- Zr36Pb12SiO11 (space group P2/m), no spin: r2SCAN average volume per atom 19.0 Å³ per atom
- spinel CdSe₄Y₂: r2SCAN+rVV10 average volume per atom 28.5 Å³ per atom
- tetragonal HgSnTe₄Tl₂ (space group I4̄2m, No. 121): r2SCANh average volume per atom 33.9 Å³ per atom [experimental value: volume 31.54 Å³/atom (175 K, diffraction)]
- triclinic Bi₈Ca₈Cl₄₈K₇Mg (space group P1, No. 1): PBEsol average volume per atom 31.1 Å³ per atom
- monoclinic LaN₂ (space group C2/c, No. 15): r2SCAN average volume per atom 14.7 Å³ per atom
- monoclinic Au₅Sr₇ (space group C2/m, No. 12): r2SCAN average volume per atom 33.8 Å³ per atom
- hexagonal B₂NdRh₃ (space group P6/mmm, No. 191): r2SCAN+rVV10 average volume per atom 13.3 Å³ per atom [experimental value: volume 13.33 Å³/atom (diffraction)]
- B20 CoSi: r2SCANh average volume per atom 10.4 Å³ per atom
- cubic BHf₄N₃ (space group Pm3̄m, No. 221): r2SCAN average volume per atom 12.1 Å³ per atom
- orthorhombic GdHgNi₂ (space group Pmma, No. 51): r2SCAN average volume per atom 17.5 Å³ per atom
- monoclinic Ag₁₆CCd₈S₃₂Si₇ (space group Cm, No. 8): r2SCANh average volume per atom 21.9 Å³ per atom
- tetragonal AgCuHgSnTe₄ (space group I4̄, No. 82): r2SCAN+rVV10 average volume per atom 31.5 Å³ per atom
- NaMoO2(AsO4) (space group Pna21): r2SCAN average volume per atom 12.5 Å³ per atom
- padmaite (BiPdSe): r2SCAN average volume per atom 22.9 Å³ per atom
- monoclinic Ga₃InO₆ (space group Cm, No. 8): r2SCAN average volume per atom 11.7 Å³ per atom
- CuHg2InTe4 (space group Pmn21): r2SCAN+rVV10 average volume per atom 32.3 Å³ per atom
- orthorhombic CdMg₂Se₅Zn₂ (space group Imm2, No. 44): r2SCAN average volume per atom 25.3 Å³ per atom
- orthorhombic CaO₆Pt₃ (space group Cmmm, No. 65): HSE06 average volume per atom 11.7 Å³ per atom
- L12 Pt₃Ti: r2SCAN average volume per atom 15.1 Å³ per atom [experimental value: volume 14.80 Å³/atom (diffraction)]
- Cu7V6O19 (space group P-1): r2SCAN+U average volume per atom 10.7 Å³ per atom
- trigonal Bi₇Ge₈Te₂₀Zr (space group P3m1, No. 156): r2SCAN+D4 average volume per atom 31.3 Å³ per atom
- hexagonal CaGa₂P₂ (space group P6₃/mmc, No. 194): HSE06 average volume per atom 21.1 Å³ per atom
- monoclinic Ge₂IrLa₂ (space group C2/m, No. 12): r2SCAN average volume per atom 24.3 Å³ per atom
- tetragonal BiZr₃ (space group I4̄, No. 82): r2SCAN average volume per atom 24.1 Å³ per atom
- triclinic La₈O₃₂V₇W (space group P1, No. 1): HSE06 average volume per atom 14.0 Å³ per atom
- orthorhombic Bi₂Se₅Te (space group Cmcm, No. 63): r2SCAN+rVV10 average volume per atom 33.4 Å³ per atom
- Mg2Ir5B2As (space group P4/mbm): r2SCAN average volume per atom 13.1 Å³ per atom
- trigonal C₂In₂TaTi₃ (space group P3m1, No. 156): r2SCAN+rVV10 average volume per atom 14.9 Å³ per atom
- orthorhombic CoLiN (space group Pnma, No. 62): r2SCAN average volume per atom 10.1 Å³ per atom
- cubic SrW₃₁ (space group Fm3̄m, No. 225): r2SCAN average volume per atom 16.2 Å³ per atom
- orthorhombic Ag₂AuBi₂In (space group Cmcm, No. 63): r2SCAN+rVV10 average volume per atom 24.2 Å³ per atom
- Pb2Te5 (space group P1): r2SCAN+rVV10 average volume per atom 34.7 Å³ per atom